First-principles data

* rhombohedral Li2BiNbS6 (lithium bismuth niobium sulfide) [R-3, rhombohedral]: SevenNet-l3i5 (machine-learned potential) E_f -0.58 eV atom⁻¹
* trigonal ordered Hf0.5Zr0.5N [P-3m1, trigonal]: LAK (remark: doubtful: it includes the strain energy of another functional's geometry) E_f -1.79 eV atom⁻¹
* tetragonal intermetallic Pt2Co3Ni3 [P4mm, tetragonal]: DFT-PBEsol E_f -0.07 eV atom⁻¹
* TiNbO4 [Cmmm]: DFT-PBEsol E_f -2.91 eV atom⁻¹
* trigonal InGa2SbAs2 [P3m1, trigonal]: DFT-PBE E_f -0.23 eV atom⁻¹
* KAgCl2 [P-3m1]: DFT-r2SCAN E_f -1.37 eV atom⁻¹
* GaInN2 [Cm]: PET-MAD-S 1.6 (machine-learned potential) E_f -0.36 eV atom⁻¹
* orthorhombic intermetallic Mo2CoNi [Pmmm, orthorhombic]: PW91 (remark: doubtful: it includes the strain energy of another functional's geometry) E_f 0.02 eV atom⁻¹
* rhombohedral BaSrNF [R3m, rhombohedral]: SevenNet-0 (machine-learned potential) E_f -1.81 eV atom⁻¹
* Sn3Ge4Si5 [P3m1]: DFT-PBE E_f 0.14 eV atom⁻¹
* rhombohedral Hf2Zr2C3N [R-3m, rhombohedral]: PET-MAD-S 1.6 (machine-learned potential) E_f -1.35 eV atom⁻¹
* monoclinic NaSb (sodium antimonide) [P2_1/c, monoclinic]: AM05 (remark: doubtful: it includes the strain energy of another functional's geometry) E_f -0.30 eV atom⁻¹; vs measured: formation enthalpy = -64 kJ/mol (298 K, thermochemical tables)
* trigonal MoSiC2 [P3m1, trigonal]: PET-OMat-S (machine-learned potential) E_f 0.28 eV atom⁻¹
* Na3CuCl4 [P-43m]: PW91 E_f -1.63 eV atom⁻¹
* Sn8S7Se [Fmm2]: rev-vdW-DF2 E_f -0.57 eV atom⁻¹
* cubic intermetallic CuAl [Pm-3m, cubic]: DFT-PBEsol E_f -0.16 eV atom⁻¹; vs measured: CuAl (C2/m): formation enthalpy = -9.8 kcal/mol, or -0.212 eV/atom (298 K)